Calculated properties

Au3CoIn2 in P3m1 by DFT (PBEsol) => D_calc 13.76 g/cc, average nearest-neighbor distance 2.742 Å, unit-cell edge length a 3.088 Å, c-axis lattice parameter 12.85 Å, mean Co-site bond distance (CN = 6) 2.624 Å
CaLaInSn in Amm2 by r2SCAN meta-GGA => D_calc 5.390 g/cc, average nearest-neighbor distance 3.143 Å, unit-cell edge length a 4.481 Å, cell length b 4.801 Å, c-axis lattice parameter 11.81 Å, mean In-site bond distance (CN = 2) 2.958 Å
TiOsFeAl in F-43m, +3.6% biaxial strain in the (001) plane by DFT (PBEsol) => D_calc 9.780 g/cc, average nearest-neighbor distance 2.608 Å, shortest Os nearest-neighbour distance 2.608 Å, maximum first-shell bond length around osmium 2.608 Å, strain along the (001) plane normal -3.054 %
Cs4HgP2 in R-3m by r2SCAN meta-GGA => D_calc 4.152 g/cc, average nearest-neighbor distance 3.095 Å, unit-cell edge length a 6.223 Å, c-axis lattice parameter 28.41 Å, average first-shell bond length around the Cs site 3.981 Å
ZrVS2Se2 in P-6m2 by r2SCAN+D3(BJ) => D_calc 4.726 g/cc, average nearest-neighbor distance 2.547 Å, unit-cell edge length a 3.466 Å, c-axis lattice parameter 12.30 Å, mean Zr-site bond distance (CN = 6) 2.648 Å
YCo2B2 in Fddd by r2SCAN meta-GGA => D_calc 6.382 g/cc, average nearest-neighbor distance 2.113 Å, unit-cell edge length a 5.595 Å, cell length b 8.655 Å, c-axis lattice parameter 9.818 Å, mean Co-site bond distance (CN = 4) 1.969 Å
K2MoF6 in P-3m1 by r2SCAN meta-GGA => D_calc 3.575 g/cc, average nearest-neighbor distance 2.139 Å, unit-cell edge length a 5.821 Å, c-axis lattice parameter 4.562 Å, mean K-site bond distance (CN = 12) 2.888 Å
SrCuSeF in P4/nmm by DFT (PBEsol) => D_calc 5.862 g/cc, average nearest-neighbor distance 2.477 Å, unit-cell edge length a 4.022 Å, c-axis lattice parameter 8.728 Å, mean Se-site bond distance (CN = 4) 2.491 Å [experiment: a = 4.063, c = 8.842 Å (diffraction)]